When Zr2HfO6 in Immm, no. 71 (under an applied pressure of 4 GPa) is calculated with PBEsol, the lattice parameter a is 3.554 Å, the length of lattice vector b is 5.027 Å, the c is 10.66 Å, the crystal density is 7.966 g/cm3, the mean nearest-neighbor separation is 2.169 Å and the smallest first-neighbour distance of oxygen is 2.164 Å.
We ran PBE on CuCo3 in P4/mmm, no. 123 and found that its net magnetic moment μ is 1.19 μ_B/atom.
We ran MACE-MPA-0 (machine-learned potential) on NbAl2LaO7 in Cmcm, no. 63 (remark: without LO-TO splitting) and found that its highest optical phonon frequency at Γ is 845 cm⁻¹.
When Ga3PAs2 in I-4m2 is calculated with GFN1-xTB (tight binding), the V/N is 23.5 Å3/atom.
When ordered Sr0.5Ca0.5HfO3 in I-42m, no. 121 (-3.6% (001) biaxial strain, out-of-plane dimension fixed) is calculated with r2SCAN, the calculated minimum direct energy gap is 4.811 eV.
We ran PET-OMAD-S+D3(BJ) (machine-learned potential) on ordered In0.2Ga0.8P in I-4m2, no. 119 and found that its V/N is 20.5 Å3/atom.
We ran optB88-vdW on delta-titanium mononitride and found that its V/N is 9.6 Å3/atom. In experiments on TiN (Fm-3m), the volume is 9.49 Å³/atom (diffraction).
We ran PBEsol on Ge2CO6 in C2, no. 5 and found that its m_h* (harmonic average over directions) is 3.528 mₑ.
When CrZnHgO4 in P4_322, no. 95 is calculated with PBE+U, the ΔH_f is -1.49 eV atom⁻¹.
When Ge3Se2S4 in P-1, no. 2 is calculated with r²SCAN+D3(BJ), the crystal density is 4.483 g/cm3, the mean nearest-neighbor separation is 2.421 Å, the lattice parameter a is 6.005 Å, the length of lattice vector b is 6.006 Å, the c is 6.895 Å and the Ge-site bond length averaged over the 6 nearest neighbours is 2.452 Å.
We ran PBE+U on MnCdO2 in C2/m, no. 12 (uniaxial ε_[100] = +1.6%, ε_⊥ = 0) and found that its largest atomic spin magnetic moment is 4.671 μB.
We ran r2SCAN on fluorite-type silicon dioxide in Fm-3m, no. 225 (remark: doubtful: it includes the strain energy of another functional's geometry) and found that its ΔH_f is -1.61 eV atom⁻¹. When SiO2 (α) is measured, the formation enthalpy is -910.7 kJ/mol (single crystal, 298.15 K, calorimetry).
When HfGeN2 in P4/mmm, no. 123 is calculated with PBEsol, the C13 is 109.1 GPa, the C33 is 391.7 GPa, the C44 is 49.91 GPa, the Poisson's ratio from the Hill-averaged bulk and shear moduli is 0.317, the longitudinal wave velocity of the polycrystalline aggregate is 5.630 km s⁻¹ and the shear sound speed (polycrystalline) is 2.912 km s⁻¹.
When LiScS2 in R3m is calculated with PET-OMat-S (machine-learned potential), the V/N is 23.4 Å3/atom.
When a sheet of ZnCl2 is calculated with HSE06, the calculated minimum direct energy gap is 6.302 eV.
When ordered Sn0.75Si1.25GeC in P3m1, no. 156 is calculated with r2SCAN, the calculated band gap E_g is 0.00 eV.
When Pb2NCl in R-3m, no. 166 is calculated with r2SCAN, the V/N is 22.6 Å3/atom.
When Cd2AsCl in P3m1, no. 156 (+1.2% (0001) biaxial strain) is calculated with PBE, the lattice parameter a is 4.546 Å, the c is 6.958 Å, the crystal density is 4.470 g/cm3, the mean nearest-neighbor separation is 2.654 Å, the smallest first-neighbour distance of arsenic is 2.571 Å and the largest As–ligand distance in the first coordination shell is 2.633 Å.
When Hf2CN in R-3m (-0.75% uniaxial strain along [0001]) is calculated with SevenNet-l3i5 (machine-learned potential), the ΔE vs. the undeformed cell is 0.706 meV atom⁻¹ and the σ_uniaxial (tensile > 0) is -2.474 GPa.
We ran PET-OMat-S (machine-learned potential) on ordered Mg0.5Zn0.5Te0.25Se0.75 in R3m, no. 160 and found that its ΔH_f is -0.85 eV atom⁻¹.
When Ge2VPS5 in P3m1 is calculated with SevenNet-0 (machine-learned potential) (remark: doubtful: it includes the strain energy of another functional's geometry), the ΔH_f is -0.25 eV atom⁻¹.
When AgLa3SiS7 in P6_3, no. 173 (-1.5% (0001) biaxial strain, out-of-plane dimension fixed) is calculated with PBE+D3(BJ), the calculated minimum direct energy gap is 2.040 eV.
We ran r²SCAN+D3(BJ) on AlRbH4 in I-4m2, no. 119 (remark: doubtful: it includes the strain energy of another functional's geometry) and found that its ΔH_f is -0.24 eV atom⁻¹.
When FeNiB2 in I-4m2 is calculated with PBE, the lattice parameter a is 2.954 Å, the c is 14.71 Å, the crystal density is 7.045 g/cm3 and the mean nearest-neighbor separation is 1.956 Å.
We ran PBEsol+D3 on ordered ZnS0.5Te0.5 in P3m1, no. 156 and found that its V/N is 22.7 Å3/atom.
When PbNbBa2O6 in P4/mmm, no. 123 is calculated with PBEsol, the V/N is 15.2 Å3/atom.
When ordered Sc0.625Al0.125In0.25N in P2, no. 3 (-2.25% (001) biaxial strain, out-of-plane dimension fixed) is calculated with PBEsol, the mean nearest-neighbor separation is 2.144 Å, the smallest first-neighbour distance of indium is 2.234 Å and the largest In–ligand distance in the first coordination shell is 2.377 Å.
We ran PBE on Al4GaYN6 in Cm, no. 8 and found that its electron band mass is 0.29 mₑ.
We ran LDA on ordered PbS0.25Se0.25Te0.5 in R3m, no. 160 (+3% (0001) biaxial strain, out-of-plane dimension fixed) and found that its m_h* (harmonic average over directions) is 0.117 mₑ, its ΔE vs. the undeformed cell is 18.30 meV atom⁻¹ and its mean biaxial stress (tension positive) is 3.224 GPa.
When Cd6Se5Te in R3, no. 146 is calculated with PET-OMAD-S (machine-learned potential), the ΔH_f is -0.53 eV atom⁻¹.
When Ti2LaSbO6 in Cm, no. 8 is calculated with LDA (remark: doubtful: it includes the strain energy of another functional's geometry), the ΔH_f is -2.94 eV atom⁻¹.
When W3Ag in P2/m (+3% biaxial strain in the (010) plane) is calculated with EAM (force field), the V/N is 17.2 Å3/atom.